Computed values

HSE06 gives RuRh<sub>4</sub>Al<sub>5</sub> (101) (P4/mmm, #123) (8.7 Å film) a calculated band-gap energy of 0.00 eV.
HSE06 predicts that Fr<sub>5</sub>AuBr<sub>4</sub> (I4/mmm, #139) has a calculated minimum direct band gap of 3.010 eV.
PET-OMat-S+D3(BJ) (machine-learned potential) predicts that Cu<sub>2</sub>SnCl<sub>6</sub> (R-3, #148) has a VRH shear modulus G of 12.53 GPa, a VRH-averaged elastic modulus E of 31.28 GPa, an elastic tensor component C<sub>11</sub> of 49.50 GPa, an elastic tensor component C<sub>12</sub> of 16.00 GPa, an elastic tensor component C<sub>13</sub> of 7.14 GPa and an elastic tensor component C<sub>33</sub> of 32.91 GPa.
LDA predicts that a neutral Ba vacancy in BaMg2S3 (Immm) (30-atom cell) (remark: doubtful) has a net μ<sub>spin</sub> per cell of 0.001 μ_B.
PBEsol gives cubic calcium fluoride (311) (9.8 Å film) a calculated minimum direct band gap of 6.071 eV. As measured, bulk CaF2 (fluorite, Fm-3m) has a smallest direct gap of 11.7 eV (single crystal, Γ15-Γ1 interband transition, above exciton peak, reflection spectra).
SevenNet-l3i5 (machine-learned potential) predicts that a neutral missing oxygen atom (V<sub>O</sub>) (site 4 of 4) in HZn<sub>2</sub>BO<sub>4</sub> (P2<sub>1</sub>, #4) (32-atom cell, from the pure elements) has an energy of formation of 5.13 eV.
r2SCAN gives Hf<sub>5</sub>Mn<sub>4</sub>Ga (110) (P4/mmm, #123) (6.7 Å film) an E<sub>vac</sub> − E<sub>F</sub> of 4.34 eV.
r2SCAN gives YPd<sub>2</sub>Cu (Fmmm, #69) a cell parameter a of 5.920 angstrom, a b-axis lattice constant of 5.914 angstrom, a c-axis length of 7.742 angstrom, a ρ<sub>calc</sub> of 8.950 g/cm3, an average nearest-neighbor distance of 2.850 angstrom and an Y–neighbour distance averaged over the 12 closest atoms of 2.886 angstrom.
r2SCAN predicts that a zirconium atom occupying a manganese lattice site (Zr<sub>Mn</sub>) (next to 4 Co and 4 Mn) in Mn<sub>2</sub>CoAl (F-43m, #216) (1 in 16) has a cell parameter a of 5.959 angstrom, an avg. dopant–NN distance (8 neighbors) of 2.631 angstrom and a per-atom volume change ΔV/V<sub>0</sub> of 2.670 %.
TM predicts that a two-dimensional (2D) nanosheet of Zr<sub>3</sub>S<sub>2</sub>Se<sub>4</sub> (C2/m, #12) (1 layer) has an ionization energy of 5.88 eV.
r2SCAN gives RuPdGaAl (F-43m, #216) a DOS near E<sub>F</sub> (about ±0.4 eV) of 0.341 states/eV per atom.
r2SCAN gives ZrPdSn (010) (Pnma, #62) (9.0 Å film) (remark: doubtful: it includes the strain energy of another functional's geometry) a surface energy of 1.48 J/m².
r2SCAN gives Zr<sub>2</sub>Pt<sub>2</sub>GeSi (R3m, #160) a V/N of 19.3 Å^3/atom.
r2SCAN gives zinc blende aluminum arsenide (110) (F-43m, #216) (12.1 Å film) a surface energy of 0.87 J/m².
r2SCAN gives Ni<sub>6</sub>AuIn<sub>4</sub>Bi (P-6m2, #187) a cell parameter a of 5.216 angstrom and a c-axis length of 8.709 angstrom.
PBEsol predicts that Ga<sub>4</sub>PBiSb<sub>2</sub> (P-42m, #111) has a bulk modulus B of 54 GPa.
PBEsol predicts that La<sub>6</sub>As<sub>3</sub>BiSb<sub>2</sub> (C2/m, #12) has a Bi–neighbour distance averaged over the 6 closest atoms of 3.171 angstrom and a Sb–neighbour distance averaged over the 6 closest atoms of 3.146 angstrom.
PET-MAD-S 1.6 (machine-learned potential) gives Hf<sub>5</sub>RhSb<sub>2</sub> (I4/mcm, #140) a VRH shear modulus G of 50.12 GPa, a VRH-averaged elastic modulus E of 132.1 GPa, an elastic tensor component C<sub>11</sub> of 219.1 GPa, an elastic tensor component C<sub>12</sub> of 96.82 GPa, an elastic tensor component C<sub>13</sub> of 67.20 GPa and an elastic tensor component C<sub>33</sub> of 196.4 GPa.
r2SCANh predicts that a cadmium atom occupying a tantalum lattice site (Cd<sub>Ta</sub>) in double perovskite strontium aluminum tantalate (Fm-3m, #225) (1 in 4) has a calculated largest eigenvalue gap in the neighborhood of the Fermi level of 4.035 eV, a calculated electronic gap between occupied and empty levels of 0.000 eV, a net μ<sub>spin</sub> per cell of 3 μ_B and a highest spin magnetic moment among all atomic sites of 0.329 μ_B.
PBEsol gives rock salt yttrium monoselenide a V/N of 23.0 Å^3/atom. Experiment gives it a volume of 23.76 Å³/atom (diffraction).
r2SCAN gives the (100) surface of Ta4AlGe (I422) (6.2 Å film) a surface energy of 2.94 J/m².
PBEsol predicts that AgCuSb (001) (I4/mmm, #139) (12.6 Å film) has a DOS near E<sub>F</sub> (about ±0.2 eV) of 0.355 states/eV per atom.
PBEsol gives CrMn<sub>2</sub>Co (110) (P4/mmm, #123) (8.1 Å film) (remark: doubtful) an average nearest-neighbor distance of 2.405 angstrom, a height difference between the highest and lowest nuclei in the film of 6.056 angstrom and a smallest interatomic separation of 2.359 angstrom.
BEEF-vdW gives a rhenium atom occupying a nickel lattice site (Re<sub>Ni</sub>) in L10 NiFe (1 in 16) (remark: doubtful) a DOS near E<sub>F</sub> (about ±0.4 eV) of 0.824 states/eV per atom, a spin polarisation in the vicinity of the Fermi level of -38.24 %, a net μ<sub>spin</sub> per cell of 48.96 μ_B and a highest spin magnetic moment among all atomic sites of 2.624 μ_B.